Simulation summary

formula, symmetry, system, functional, remark, result, measured
MoAg, Cmmm, -, PBE, -, DOS within ~0.2 eV of E_F 0.732 states/eV per atom, -
AlB3As4, Imm2, -, PBE+rVV10L, -, DOS within ~0.2 eV of E_F 0.032 states/eV per atom, -
HfZrGa, Ima2, lattice fixed to that of HfZrAl, LDA, -, DOS within ~0.2 eV of E_F 0.969 states/eV per atom, -
Pd2GeBi, Cm, -0.5% uniaxial deformation along [100], PW91, -, DOS within ~0.2 eV of E_F 0.352 states/eV per atom, -
cubic magnesium stannide, -, -, PBEsol, -, DOS within ~0.2 eV of E_F 0.080 states/eV per atom, -
NbWS2Se2, -, sheet, PBE+rVV10L, -, DOS within ~0.2 eV of E_F 0.421 states/eV per atom, -
CoNiGeSi, P4mm, -, r²SCAN, doubtful, DOS within ~0.2 eV of E_F 0.467 states/eV per atom, -
Ni3Cu3Sn2, R3m, -, revTPSS, -, DOS within ~0.2 eV of E_F 0.474 states/eV per atom, -
NaSnSb, P4/nmm, -, revTPSS, doubtful, DOS within ~0.2 eV of E_F 0.373 states/eV per atom, -
Ni4FeRu3, R-3m, -, PBEsol, -, DOS within ~0.2 eV of E_F 1.453 states/eV per atom; spin polarization around the Fermi energy -16.08 %; maximum local spin moment 2.570 μB, -
Ba2BiNbO6, P4/mmm, -, PBEsol, -, DOS within ~0.2 eV of E_F 0.120 states/eV per atom, -
RhCu, Pm-3m, -, RPBE, -, DOS within ~0.2 eV of E_F 1.265 states/eV per atom; Fermi velocity averaged over the Fermi surface 3.226 10⁵ m/s; spin polarization around the Fermi energy -35.87 %; maximum local spin moment 0.792 μB, -
PtAu, Pm-3m, -, PBEsol, -, DOS within ~0.2 eV of E_F 0.714 states/eV per atom; Fermi velocity averaged over the Fermi surface 4.821 10⁵ m/s; polycrystalline shear modulus in the Voigt-Reuss-Hill approximation 34.59 GPa; Young's modulus (Voigt–Reuss–Hill average) 98.66 GPa; E − E(CuPt-type) 95.89 meV per atom; polycrystalline Poisson's ratio ν (Hill average) 0.426, -
CaPd2As2, I4/mmm, (001)-plane biaxial strain: -1.5%, rSCAN, -, DOS within ~0.2 eV of E_F 0.382 states/eV per atom; elastic strain energy 3.354 meV per atom; mean in-plane stress σ_∥ (positive = tensile) -1.834 GPa, -
Hf4WC5, R-3m, -, r²SCAN, -, DOS within ~0.2 eV of E_F 0.178 states/eV per atom, -
Sr2CuCl4I2, I4/mmm, 3 GPa, rVV10, -, DOS within ~0.2 eV of E_F 0.300 states/eV per atom, -
V3GeN, Cmcm, 10 GPa, r²SCAN, -, DOS within ~0.2 eV of E_F 0.651 states/eV per atom, -
Ba2TiReO6, Fm-3m, -, PBEsol, -, DOS within ~0.2 eV of E_F 0.437 states/eV per atom; spin polarization around the Fermi energy 11.38 %; maximum local spin moment 0.159 μB, -
ReRu9, P-6m2, +0.5% biaxial strain in the (0001) plane, LDA, -, DOS within ~0.2 eV of E_F 0.784 states/eV per atom; elastic strain energy 1.208 meV per atom; mean in-plane stress σ_∥ (positive = tensile) 3.799 GPa, -
tetrataenite (NiFe), -, initialized in the P4/mmm phase, PBE, -, DOS within ~0.2 eV of E_F 0.632 states/eV per atom; Fermi velocity averaged over the Fermi surface 4.527 10⁵ m/s; spin polarization around the Fermi energy -46.94 %; maximum local spin moment 2.652 μB; total energy with respect to the P4mm structure -24.59 meV per atom, "NiFe (alloy, Fm-3m): ordered moment 2.6 μB (for Fe, neutron diffuse scattering)"
B2 cobalt aluminide, Pm-3m, (001)-plane biaxial strain: +2%, r²SCAN, -, DOS within ~0.2 eV of E_F 0.399 states/eV per atom; Fermi velocity averaged over the Fermi surface 2.752 10⁵ m/s; elastic strain energy 10.54 meV per atom; mean in-plane stress σ_∥ (positive = tensile) 7.368 GPa, -
In3GaSb4, P3m1, -, PBEsol, doubtful, DOS within ~0.2 eV of E_F 0.029 states/eV per atom, -
rock-salt SnP, Fm-3m, -, PBE+D3(BJ), -, DOS within ~0.2 eV of E_F 0.319 states/eV per atom; Fermi velocity averaged over the Fermi surface 13.93 10⁵ m/s; total energy with respect to the I4mm structure -8.91 meV per atom, -
Sr2TiReO6, Fm-3m, -, PBE, -, DOS within ~0.2 eV of E_F 0.415 states/eV per atom; maximum local spin moment 0.002 μB; spin polarization around the Fermi energy 12.03 %, -